DFT results

When Sn substituting for Sb in Sr2Pd4P3Sb (P-4m2) (1 in 4) is calculated with PBEsol, the density of states N(E) averaged over approximately EF ± 0.4 eV is 0.495 states/eV per atom.
When Mo substituting for Sc (15-fold site) in Sc5Si3 (P63/mcm, no. 193) (1-in-20 replacement) is calculated with r2SCAN, the lattice parameter a is 7.861 angstrom, the length of lattice vector c is 5.758 angstrom, the average distance from the impurity site to the 15 nearest atoms is 3.157 angstrom and the volume change per atom is -2.073 %.
When Al3Ti (R-3m, no. 166) is calculated with PBEsol, the density of states N(E) averaged over approximately EF ± 0.4 eV is 0.561 states/eV per atom.
We ran N12 on the (100) surface of Hf2ZrN (Cmmm) (9.6 Å film) and found that its work function is 3.77 eV.
When the (100) face of Ag2S3 (Fdd2, no. 43) (slab thickness = 9.0 Å) is calculated with HSE06, the calculated minimum vertical band gap is 1.648 eV.
When P substituting for N (next to 3 Hf and 3 Zr) in ZrHf3C3N (Cm, no. 8) (1-in-6 replacement) is calculated with SevenNet-0 (machine-learned potential), the energy of substitution is 2.26 eV.
When CuNiCo4 (P3m1, no. 156) is calculated with EAM (force field), the K0 is 168 GPa.
When the (10-10) surface of Ru3PtGa4 (R-3m) (3.7 Å film) is calculated with r2SCAN, the ⟨dNN⟩ is 2.464 angstrom, the distance between the top and bottom atomic planes of the slab is 4.053 angstrom and the minimum interatomic distance is 2.385 angstrom.
When the neutral Ge vacancy in MnYGe (Pnma, no. 62) (relative to the pure elements, supercell of 24 atoms) is calculated with r²SCAN+rVV10 (remark: doubtful: it includes the strain energy of another functional's geometry), the E_f is 3.59 eV.
We ran PET-MAD-S 1.6 (machine-learned potential) on the neutral Nb vacancy (site 1 of 4) in Nb4TaCN4 (I4mm, no. 107) (relative to the pure elements, supercell of 50 atoms) and found that its E_f is 1.08 eV.
We ran r2SCAN on the (100) face of Ru4TiGe3 (I4/mmm, no. 139) (slab thickness = 6.4 Å) and found that its work function is 4.68 eV.
When Al6InScN8 (C2/m, no. 12) is calculated with r2SCAN, the lattice parameter a is 19.53 angstrom, the lattice parameter b is 2.957 angstrom and the length of lattice vector c is 5.097 angstrom.
When a slab model of the (100) surface of In5Nb2 (about 10 Å thick, with zinc in place of the outermost indium) is calculated with r2SCAN, the work function is 4.12 eV.
We ran r2SCAN on Cu5Pd3 (Cmmm, no. 65) and found that its density of states N(E) averaged over approximately EF ± 0.4 eV is 0.448 states/eV per atom.
When the (010) face of PdTeSe (P21/m, no. 11) (slab thickness = 5.9 Å) is calculated with r2SCAN, the density of states N(E) averaged over approximately EF ± 0.2 eV is 0.435 states/eV per atom.
We ran LDA on InAlSi2S6 (P312, no. 149) and found that its atomic volume is 19.8 Å³ per atom.
We ran PBEsol on a two-dimensional crystal of MgCaSbI and found that its EA is 3.73 eV.
We ran PBEsol+DMFT on the neutral Mn vacancy in Mn2Rb3Br7 (I4/mmm, no. 139) (supercell size: 24 atoms) (remark: not the ground state) and found that its highest long-lived on-site d-electron moment in the paramagnetic (PM) phase is 4.587 μB and its largest equal-time local magnetic moment of any d shell is 4.639 μB.
When the (110) face of Co2NbMg (Fm-3m, no. 225) (slab thickness = 6.3 Å) is calculated with PBEsol, the work function is 4.33 eV.
We ran r2SCAN on MoAs2 (C2/m, no. 12) and found that its lattice parameter a is 9.071 angstrom, its lattice parameter b is 3.325 angstrom, its length of lattice vector c is 7.741 angstrom, its ρ_calc is 8.023 g/cm^3, its ⟨dNN⟩ is 2.544 angstrom and its angle between the a and c axes of the conventional cell is 119.4 °. As measured, it has a = 9.062, b = 3.296, c = 7.715 Å (monoclinic OsGe2-type, C12/m1 setting, powder XRD, on the paper's own axes).
When Re substituting for Nb in Ba3SrNb2O9 (P-3m1) (25% Re) is calculated with DD-RSH-CAM, the calculated energy gap between occupied and unoccupied states is 2.093 eV and the net magnetic moment of the simulation cell (spin only) is 2 μB.
When the neutral Au vacancy in AgAu2RhMg4 (R-3m, no. 166) (supercell size: 32 atoms) is calculated with r2SCAN, the density of states N(E) averaged over approximately EF ± 0.4 eV is 0.330 states/eV per atom.
We ran PBEsol on the (11-20) face of CuAg6 (R-3m, no. 166) (slab thickness = 5.7 Å) and found that its density of states N(E) averaged over approximately EF ± 0.2 eV is 0.353 states/eV per atom.
When neutral interstitial As in Ga3NPAs (P3m1, no. 156) (relative to the pure elements, supercell of 36 atoms) is calculated with r²SCAN+D3(BJ) (remark: doubtful: the cells may differ in a second way, such as a distortion that only some of them made, so their differences needn't come from the stated change), the E_f is 0.06 eV.
When Ta3Ba4LiO12 (Im-3m, no. 229) is calculated with DD-PBE0, the calculated max. energy gap near EF is 4.948 eV and the calculated energy gap between occupied and unoccupied states is 4.948 eV.
We ran r2SCAN on the (11-20) face of HgCd2MgTe4 (P3m1, no. 156) (slab thickness = 6.9 Å) and found that its ionization potential (IP) is 5.67 eV.
We ran r2SCAN on a slab model of the (0001) surface of Ba (about 14 Å thick, with strontium in place of the outermost barium) and found that its work function is 2.46 eV.
We ran PBEsol on Al5Ni3PtIr (P4mm, no. 99) and found that its K0 is 193 GPa.
We ran HSE06 on Rh3CoMg2Ca4 (C2, no. 5) and found that its calculated Eg is 0.00 eV.
When the (001) surface of MnCo4Ge6 (I-42m) (4.3 Å film) is calculated with HSE06 (remark: doubtful: it includes the strain energy of another functional's geometry), the γ_surf is 1.31 J/m^2.
We ran r²SCAN+D3(BJ)-ATM on Se substituting for S (site 2 of 4) in VMoNb2S8 (P-6m2, no. 187) (1-in-24 replacement) and found that its energy of substitution is 0.36 eV.
When LaY5Al4 (P4/mmm) is calculated with PBEsol, the elastic constant C33 is 65.85 GPa, the elastic constant C44 is 56.30 GPa, the ν (Hill average) is 0.235, the longitudinal wave velocity of the polycrystalline aggregate is 4.609 km s⁻¹, the transverse wave speed cT in a polycrystalline solid is 2.713 km s⁻¹ and the ΘD (elastic) is 307.4 K.